HSE06 predicts that LuScSi2O7 (C2) has a theoretical E_g^dir of 6.708 eV.

vdW-DF3-opt2 predicts that SrCa4O5 (C2/m) (+1.6% biaxial strain in the (001) plane, other dimensions held) has a theoretical E_g^dir of 3.794 eV.

DD-r2SCANH predicts that rhombohedral LiN3 (R-3m) has a theoretical E_g^dir of 7.569 eV.

HSE06 gives monoclinic HgAu2SiS3Te (Cm) (under biaxial strain of +0.75% in the (001) plane) a theoretical E_g^dir of 1.137 eV, an E_strained − E_unstrained of 0.319 meV per atom and a direction-averaged in-plane stress σ_ip (positive for tension) of 0.290 GPa.

M06-SX gives rhombohedral AgK3C4N4 (R3c) a theoretical E_g^dir of 6.257 eV.

r2SCANh gives trigonal AlGaInN3 (P3m1) (uniaxial strain ε = +1% along [0001]) a theoretical E_g^dir of 1.778 eV.

HSE06 gives rhombohedral Zn2Cd3S5 (R3m) a theoretical E_g^dir of 2.301 eV.

HSE06 predicts that rhombohedral InTl2ScCl6 (R3) (uniaxial strain ε = -3% along [1-100]) has a theoretical E_g^dir of 3.664 eV.

DD-r2SCANH predicts that monoclinic Bi2Br4ICl (Cm) has a theoretical E_g^dir of 4.341 eV.

PBEsol gives monoclinic ZnLiRbS2 (C2/c) (under biaxial strain of +1.5% in the (100) plane) a theoretical E_g^dir of 2.601 eV.

HSE06 gives Ag2GeS3 (Cc) (+1% biaxial strain in the (010) plane) a theoretical E_g^dir of 1.528 eV, an E_strained − E_unstrained of 1.000 meV per atom and a direction-averaged in-plane stress σ_ip (positive for tension) of 0.744 GPa. In the lab, unstrained Ag2GeS3 (Cmc21) shows a smallest direct gap of 2.13 eV (powder, UV-vis diffuse reflectance).

HSE06 predicts that orthorhombic Al2ScB2N5 (Imm2) (lattice parameters set to GaAl2B2N5 values) has a theoretical E_g^dir of 3.314 eV.